We ran TASK on Na₂Cu₂TiSe₄ (space group P4₂/mcm) and found that its computed band gap is 1.6 eV.
When ordered Rb₀.₅K₀.₅FeSiO₄ (space group P2₁) is calculated with r²SCAN+U+rVV10, the computed Eg (direct) is 3.11 eV.
We ran r2SCAN on the (01-15) surface of LiHf2Co2CuSn2 (space group R3m) (no spin) (remark: may be polar) and found that its surface energy σ is 1.7 J/m^2.
We ran r²SCAN+rVV10 on NdOF (space group Pnma) and found that its formation energy is -4.1 eV atom⁻¹. Measurements on NdOF (R-3m) find a formation enthalpy of -1202 kJ/mol (powder, 298 K, oxide melt drop solution calorimetry).
We ran r2SCAN on MoN (space group P6₃/mmc) and found that its B0 is 372 GPa. Experiment gives MoN (P63mc) a bulk modulus of 345 GPa (powder, synchrotron X-ray diffraction in a diamond anvil cell).
When FeVO₄(111̄) surface (space group P1̄) is calculated with r²SCAN+U, the surface energy σ is 0.7 J/m^2.
We ran r2SCAN on Ag₂SiO₃ (space group P2₁2₁2₁) and found that its mean atomic volume is 13 A^3/atom.
We ran HSE06 on Ba₂BiO₂(AsO₄) (space group Cmc2₁) and found that its magnetization M is 0.0 Bohr magnetons per atom.
When Y₂Zr₃W₃N₁₂ (space group I4₁/acd) is calculated with a learned potential, at 300 K with vibrations, on a structure that the potential relaxed and DFT didn't, the vibrationally corrected equilibrium volume at room temperature (machine learning interatomic potential) is 13.02 A^3/atom.
We ran r2SCAN on NiSiTe (space group Pbca) and found that its G-modulus is 69 GPa and its modulus of elasticity is 169 GPa.
When the (116) surface of PdHgAs (space group I4/mmm) is calculated with PBEsol, the workfunction is 4.5 eV.
We ran PBEsol on ScHfB4 (space group Immm) and found that its ρ is 7.57 g/cm^3, its E_hull (compound itself excluded from the hull) is -1 meV atom⁻¹ and its D(EF) is 0.19 per eV per atom.